Computed values

- GaInZnSe3Te [P1], +2.4% axial strain in the [100] direction: HSE06 maximum distance from Se to its first-shell neighbors 2.618 Å, avg. transverse strain ε_T -0.738 %
- SnAl3IrY3Ge [P-6]: HISS calculated electronic band gap 0.0 eV
- C2H6Hg [P2_1/c]: HSE06+D3 atomic volume 11 Å³/atom
- Zn6IrSrBa [P3m1]: PET-OMat-S (machine-learned potential) (remark: doubtful: it relaxed to a cell whose proportions differ from the given one's by over 8%; without LO-TO splitting) maximum zone-center phonon frequency (no LO-TO splitting) 175 cm^-1
- K2PdS2 [Cmc21]: PET-OMAD-S (machine-learned potential) formation enthalpy -0.9 eV per atom
- PbSnO3 (lead metastannate) [C2/m], -1.5% (001) biaxial strain: revPBE0 calculated lowest direct bandgap 3.763 eV; vs measured: unstrained PbSnO3 (Fd-3m): band gap = 2.8 eV (powder, UV-vis diffuse reflectance)
- Pd3Zr [Pm-3m]: PET-OMAD-S (machine-learned potential) shear modulus (VRH average) 84.92 GPa, VRH Young's modulus 219.7 GPa, elastic stiffness constant C11 267.0 GPa, elastic stiffness constant C12 132.9 GPa, elastic stiffness constant C44 99.44 GPa, ν_H 0.294
- InCuSbTe4 [Imma]: r2SCAN B_0 50 GPa
- Na2PtS2 [Immm]: SCAN (remark: doubtful) electron band mass 0.43 m_0
- MnNi3La2Si4 [P-4m2], constrained to the La2Ni3MnGe4 lattice: r2SCAN magnetization M 0.4 Bohr magnetons per atom
- Fe4ZrHf3 [I4/mmm], I4/mmm-ordered, unlike-pair fraction 50%: LAK (remark: doubtful: it includes the strain energy of another functional's geometry) relative energy E_rel (reference: P4/mmm ordering) -0.176 meV atom⁻¹
- TlF (thallium fluoride) [Cmcm]: r2SCAN calculated electronic band gap 2.3 eV